Calculated properties

When SrCuSeF [P4/nmm] is calculated with HISS, the computed VBM–CBM gap is 2.95 eV. Measurements on SrCuSeF (P4/nmm) find an optical gap of 2.8 eV (at an unstated temperature, by optical transmission, on a film).
We ran GW (G0W0 from HSE06) on CsLiTeBrCl₅ [P1] and found that its computed VBM–CBM gap is 5.12 eV.
When C₂BiO₃ [C2/m] (-0.8% biaxial strain in the (100) plane) is calculated with GW (G0W0 from r2SCAN), the computed VBM–CBM gap is 4.12 eV.
When AgAu [P4/nmm] (on the lattice of AgIn) is calculated with r2SCAN-L, the computed VBM–CBM gap is 0.00 eV.
We ran DD-RSH-CAM on TiGeO₄ [P2₁2₁2] and found that its computed VBM–CBM gap is 4.98 eV.
When Ba₄PdPt₃Te₄ [C2] is calculated with DFT-HSE06 (remark: doubtful), the computed VBM–CBM gap is 0.39 eV.
When SnIn₄Se₇ [P3̄m1] is calculated with r2SCAN+rVV10, the computed VBM–CBM gap is 0.00 eV.
We ran DFT-HSE06 on Sc₃HfAl₈ [P3m1] and found that its computed VBM–CBM gap is 0.00 eV.